## Co2Ni2Ir5 in C2/m, monoclinic
DFT (r2SCAN) results
bulk modulus B: 283 GPa

## vanadium dioxide(B) in C2/m, monoclinic
r2SCAN+U results
bulk modulus B: 178 GPa
measured: VO2 (C2/m): bulk modulus = 129.1 GPa (nanostructure, X-ray diffraction in a diamond anvil cell)

## MgFeRh2C in P4/mmm, tetragonal
DFT (r2SCAN) results
bulk modulus B: 189 GPa

## ordered Rb0.5K1.5NaAs in P3m1, trigonal
r2SCAN+rVV10 results
bulk modulus B: 18 GPa

## C2H5N4O3PZn in P21/c
r2SCAN+rVV10 results
bulk modulus B: 22 GPa

## MgV2O4 in Cm, monoclinic
r2SCAN+U results
bulk modulus B: 180 GPa

## PdPt5 in Cmmm, orthorhombic
DFT (r2SCAN) results
bulk modulus B: 248 GPa

## Ca2Pd2Ag in Immm, orthorhombic
DFT (r2SCAN) results
bulk modulus B: 70 GPa

## silver gallium telluride (AgGaTe2) in P2_1/c, monoclinic
r2SCAN+rVV10 results
bulk modulus B: 44 GPa
measured: AgGaTe2 (I-42d): bulk modulus = 41.2 GPa (by x-ray diffraction under pressure, on a powder)

## BaPt in Cmcm, orthorhombic
DFT (r2SCAN) results
bulk modulus B: 47 GPa

## Cs4Sr3Br10 in I4/mmm, tetragonal
r2SCAN+rVV10 results
bulk modulus B: 18 GPa

## Ruddlesden-Popper K3Cu2F7
DFT (r2SCAN) results
bulk modulus B: 59 GPa

## BaSrSi in P4/nmm, tetragonal
DFT (r2SCAN) results
bulk modulus B: 27 GPa

## ordered CuSe0.5S1.5 in Pm, monoclinic
DFT (r2SCAN) results
bulk modulus B: 82 GPa

## SrZnSn in P6_3/mmc, hexagonal
DFT (r2SCAN) results
bulk modulus B: 43 GPa

## C13H11NO5 in P-1
r2SCAN+rVV10 results
bulk modulus B: 16 GPa

## BiCuF6 in R-3, rhombohedral
DFT (r2SCAN) results
bulk modulus B: 18 GPa

## V3MnRu2 in P4/mmm
DFT (r2SCAN) results
bulk modulus B: 171 GPa

## GdCuO2 in R-3m, rhombohedral
DFT (r2SCAN) results
bulk modulus B: 123 GPa

## MnHf3Se6 in R-3, rhombohedral
DFT (r2SCAN) results
bulk modulus B: 54 GPa

## Ba2Ag2Se3 in C2/m, monoclinic
r2SCAN+rVV10 results
bulk modulus B: 47 GPa

## BaAuSn in Imm2, orthorhombic
DFT (r2SCAN) results
bulk modulus B: 47 GPa

## C16H12NiO12 in P-1
r2SCAN+rVV10 results
bulk modulus B: 31 GPa

## ZnCo(HPO3)2·5H2O in P-1, triclinic
r2SCAN+U results
bulk modulus B: 28 GPa

## Cd3PI2Br in Pm, monoclinic
r2SCAN+rVV10 results
bulk modulus B: 21 GPa

## Ca2La3Sb3 in P6_3/mcm, hexagonal
r2SCAN+rVV10 results
bulk modulus B: 51 GPa

## potassium tetrachloroaurate (KAuCl4) in P2_1/c, monoclinic
r2SCAN+rVV10 results
bulk modulus B: 16 GPa

## BaIn2(P2O7)2 in C2/c, monoclinic
DFT (r2SCAN) results
bulk modulus B: 57 GPa

## Sr2RhTiO6 in Fm-3m, cubic
DFT (r2SCAN) results
bulk modulus B: 189 GPa

## Sr2Ir3AgGa4 in P-4m2, tetragonal
DFT (r2SCAN) results
bulk modulus B: 109 GPa

## K4Si23 in Pm-3n
DFT (r2SCAN) results
bulk modulus B: 80 GPa
measured: bulk modulus = 86 GPa (clathrate, 298 K, XRD)

## YPt5Ge in P4/mmm, tetragonal
DFT (r2SCAN) results
bulk modulus B: 193 GPa